DFT (LDA) run on Mg2Ge2N3Cl3 [R3, No. 146], +3.6% (10-10) biaxial strain, out-of-plane dimension fixed finished: electron effective mass = 0.32 electron masses
DFT-PBEsol run on InAl3P2As2 [Pmm2], +1.5% biaxial strain in the (010) plane finished: longest distance from Al to its first shell of neighbours = 2.480 Å, strain normal to the (010) plane = -0.942 %
DFT-PBE run on NbZr2CN2 [I4mm] finished: density = 7.299 g/cm³, mean distance to the nearest neighbour = 2.246 Å, lattice constant a = 3.231 Å, lattice constant c = 13.74 Å, mean distance from the Nb site to its 6 nearest neighbours = 2.277 Å
DFT-PBE run on InAlO3 [Cc] finished: lattice constant a = 9.874 Å, lattice constant b = 6.128 Å, lattice constant c = 5.445 Å, density = 4.091 g/cm³, mean distance to the nearest neighbour = 1.839 Å, β of the conventional cell = 110.7 °
DFT-PBEsol run on Ba2AgSb [Fm-3m, No. 225], +3% (001) biaxial strain, out-of-plane dimension fixed finished: mean in-plane stress, positive in tension = 2.116 GPa
PBE+D3(BJ) run on 2H-SnS2 [P-3m1] (remark: without LO-TO splitting) finished: highest zone-center phonon = 331 cm⁻¹; vs observed: highest zone-centre phonon 339 cm⁻¹ (single crystal, room-temperature far-infrared reflectivity)
MACE-MPA-0 (machine-learned potential) run on SnSiO4 [C2, No. 5], +3% axial strain in the [001] direction finished: energy relative to the unstrained cell = 2.283 meV/atom, uniaxial stress, positive in tension = 1.329 GPa
LAK run on Ti4CoAlN2 [P-6m2] finished: density of states within about 0.2 eV of the Fermi level = 0.747 states/eV per atom
hybrid DFT (HSE06) run on Cu2WS4, 2D slab finished: calculated smallest direct gap = 2.966 eV
DFT-PBE run on Zn2ScAl3O8 [R-3m], +1.6% biaxial strain in the (0001) plane finished: calculated smallest direct gap = 3.560 eV
DFT (r2SCAN) run on Al4PAsSb2 [P3m1], on the lattice of Ga4PAsSb2 finished: calculated band gap = 0.75 eV
PET-MAD-S 1.6 (machine-learned potential) run on CuLi2F3 [I4/mmm, No. 139] (remark: doubtful: it relaxed to a cell whose proportions differ from the given one's by over 8%) finished: formation energy = -2.40 eV per atom